In experiments on CuBr (P63mc), the volume is 23.77 Å³/atom (diffraction). We ran MS2 on β-copper(I) bromide and found that its mean atomic volume is 22.6 Å^3/atom. We ran GFN1-xTB (tight binding) on trigonal ordered In0.5Al0.5P (P3m1, No. 156) (-0.5% biaxial strain in the (0001) plane) and found that its mean atomic volume is 23.8 Å^3/atom. When hexagonal YLaBr3Cl3 (P-6, No. 174) is calculated with PET-MAD-S 1.6 (machine-learned potential), the mean atomic volume is 27.4 Å^3/atom. When CoCd3O4 (Pm) is calculated with DFT (PBEsol), the mean atomic volume is 14.7 Å^3/atom. In the lab, unstrained CaPdF6 (R-3) shows a volume of 14.18 Å³/atom (diffraction). When CaPdF6 (R-3) (-3% biaxial strain in the (0001) plane) is calculated with MACE-MPA-0 (machine-learned potential), the mean atomic volume is 15.7 Å^3/atom. Experiment gives unstrained ZrN (Fm-3m) a volume of 11.99 Å³/atom (diffraction). We ran r2SCAN meta-GGA on hexagonal ZrN (zirconium nitride) (P6_3/mmc, No. 194) (-0.8% biaxial strain in the (0001) plane) and found that its mean atomic volume is 11.9 Å^3/atom. We ran DFT (PBE) on BAl5N6 (R3) and found that its mean atomic volume is 9.8 Å^3/atom. Measurements on ScAlO3 (Pnma) find a volume of 9.30 Å³/atom (293 K, diffraction). When tetragonal ScAlO3 (scandium aluminate) (I4/mcm, No. 140) is calculated with DFT (PBE), the mean atomic volume is 9.6 Å^3/atom. We ran MACE-MPA-0 (machine-learned potential) on orthorhombic Al2Ru3Nb (Cmmm, No. 65) and found that its mean atomic volume is 14.6 Å^3/atom. We ran PET-OMat-S (machine-learned potential) on trigonal NiCoSe2 (P-3m1, No. 164) (at 2.5 GPa) and found that its mean atomic volume is 14.7 Å^3/atom. We ran DFT-LDA on SrPbAsI (Pmm2) (at 1 GPa) and found that its mean atomic volume is 41.0 Å^3/atom. We ran MACE-MPA-0 (machine-learned potential) on trigonal WHf4 (P-3m1, No. 164) (at 0.5 GPa) and found that its mean atomic volume is 21.1 Å^3/atom. When anti-Ruddlesden-Popper Ca4P2O is calculated with DFT (PBEsol), the mean atomic volume is 21.2 Å^3/atom. When tetragonal BiBa2ScO6 (P4/mmm, No. 123) is calculated with PET-OMat-S (machine-learned potential), the mean atomic volume is 15.5 Å^3/atom. When orthorhombic WGeSi (Pmc2_1, No. 26) is calculated with DFT (PBEsol), the mean atomic volume is 14.8 Å^3/atom. When AgAl3 (P4/mmm) is calculated with DFT (PBEsol), the mean atomic volume is 16.3 Å^3/atom.